Calculated properties

* P3_121 germanium dioxide (10-11)/I4_1/a hafnium germanate (001) stack: r2SCAN+rVV10 work of separation 1.34 J/m², interface dipole 0.59 eV
* barite-type barium chromate(VI), at the r2SCAN geometry: G0W0 and the Bethe-Salpeter equation, for the lowest exciton, which may be dark or indirect computed optical gap 2.76 eV; vs lab value: optical gap = 2.63 eV (at an unstated temperature)
* LaPtO3 (space group Pbcm, No. 57): r2SCAN shifted to the HSE06 gap direct absorption at 589 nm 33 per μm
* AuCrS4 (space group P2/m, No. 10): r2SCAN field gradient Vzz (Au) 20.1 ×10²¹ V/m², field gradient's asymmetry (Au) 0.50, quadrupole coupling size (Au) 265 MHz, highest NQR line (Au) 138 MHz
* alpha-Y2TiO5, Y self-interstitial: HSE06 (remark: further charges may be stable) transition level above valence band (+2/+1) 4.06 eV, transition level below conduction band (+2/+1) 1.12 eV
* Sr3Ir4Ge4 (space group I-43m, No. 217): r2SCAN quadrupole coupling size (Ir) 85.7 MHz, highest NQR line (Ir) 42.9 MHz
* KSe3 (space group C2, No. 5), hole-type charge carriers: HSE06 with spin–orbit coupling highest power factor over relaxation time (with a coefficient of at least 100 microvolt per K, 600 K) 12 ×10¹⁰ W/(m K² s)
* tetragonal BaTiO3 (space group P4mm), Fe on Ba's site, in the growth that favours it most: r2SCAN with HSE06 band edges (remark: By its imaginary polar vibration the perfect crystal would distort at 0 K, and these numbers are for the undistorted form) formation energy with Fermi level at valence band top (charge +2) -2.07 eV, formation energy with Fermi level at valence band top (charge +1) -0.94 eV, formation energy with Fermi level at valence band top (charge 0) 1.47 eV
* Cs2HgPu3O12 (space group P-1, No. 2): r2SCAN+U field gradient Vzz (Hg) -56.0 ×10²¹ V/m², field gradient's asymmetry (Hg) 0.05
* MgIn4Sn (space group C2/c): r2SCAN energy above hull 69 meV/atom
* FeCrO2F2 (space group Pmm2, No. 25): r2SCAN with spin–orbit coupling magnetic anisotropy constant 0.22 MJ/m³, magnetic anisotropy energy 0.046 meV per magnetic atom
* Cs3TlAu6S5 (space group P31m, No. 157): r2SCAN+rVV10 field gradient Vzz (Au) -53.6 ×10²¹ V/m², field gradient's asymmetry (Au) 0.08, quadrupole coupling size (Au) 709 MHz, highest NQR line (Au) 355 MHz